Calculated properties

| compound | space group | case | functional | remark | result | experimental value |
|---|---|---|---|---|---|---|
| HfTaS2Te2 | P2/m | - | PBE+D3(BJ) | - | lattice constant a 6.193 Å; lattice constant b 3.541 Å; lattice constant c 6.415 Å; density 8.043 g/cm³; mean distance to the nearest neighbour 2.598 Å; β of the conventional cell 95.04 ° | - |
| monoclinic ReMo<sub>3</sub>S<sub>5</sub>Se<sub>3</sub> | Pm | - | PBE+D3(BJ) | - | density of states within about 0.4 eV of the Fermi level 0.260 states/eV per atom; energy of mixing from Mo4S5Se3 and Re4S5Se3 in the Pm structure 23.23 meV/atom | - |
| monoclinic WTaS<sub>3</sub>Se | Pm | - | GGA-PBEsol | - | density of states within about 0.4 eV of the Fermi level 0.414 states/eV per atom | - |
| trigonal Sr<sub>3</sub>ZrTi<sub>2</sub>O<sub>9</sub> | P-3m1 | neutral v<sub>Ti</sub>, 30-atom host supercell, chemical potentials taken from the elemental phases | MACE-MPA-0 (machine-learned potential) | - | formation energy 14.45 eV | - |
| monoclinic Ag<sub>6</sub>AsPS<sub>8</sub> | Pm | - | MACE-MPA-0 (machine-learned potential) | - | transverse speed of sound in a polycrystal 1.635 km/s; elastic Debye temperature 193.6 K | - |
| trigonal MgZn<sub>2</sub>O<sub>3</sub> | P3m1 | neutral v<sub>O</sub> (site 5 of 6), 36-atom simulation cell | GGA-PBE | - | computed widest gap near the Fermi level 0.857 eV; computed gap between filled and empty levels 0.857 eV | MgZn2O3 (alloy, P63mc): band gap 3.99 eV (film, optical transmission) |
| trigonal Pt<sub>3</sub>NiAl<sub>6</sub> | P3m1 | - | PET-OMat-S (machine-learned potential) | - | bulk modulus 145 GPa | - |
| orthorhombic Ga<sub>2</sub>Al<sub>3</sub>Sb<sub>5</sub> (100) | Imm2 | 6.5 Å thick | SCAN | - | ionization energy 4.97 eV | - |
| cubic AlN | F-43m | Si<sub>N</sub>, 1 out of 27 | PET-OMat-S (machine-learned potential) | - | substitution energy 8.58 eV | - |
| TaNbP2 | Imm2 | - | GGA-PBEsol | - | formation energy -1.07 eV/atom | - |
| orthorhombic PtPdSi<sub>2</sub> | Pmn2<sub>1</sub> | Ga<sub>Si</sub> (site 1 of 2), 1 out of 16 | optB88-vdW | doubtful: it includes the strain energy of another functional's geometry | substitution energy -0.42 eV | - |
| hexagonal Mo<sub>3</sub>CrN<sub>4</sub> | P-6m2 | - | PET-OMat-S (machine-learned potential) | without LO-TO splitting | highest zone-center phonon frequency 598 cm-1 | - |
| trigonal W<sub>2</sub>Mo<sub>2</sub>S<sub>7</sub>Se | P3m1 | - | rev-vdW-DF2 | - | formation energy -0.95 eV/atom | - |
| tetragonal NiCu<sub>2</sub> (001) | I4/mmm | 21.1 Å thick | SevenNet-l3i5 (machine-learned potential) | - | surface energy 1.47 J/m2 | - |
| rhombohedral MgZn<sub>3</sub>O<sub>4</sub> (11-20) | R3m | 8.1 Å thick | HSEsol | - | electron affinity 3.79 eV | - |
| FeCo2Pd2 | C2/m | (001) surface, 10.4 Å film | LDA | - | computed band gap 0.00 eV | - |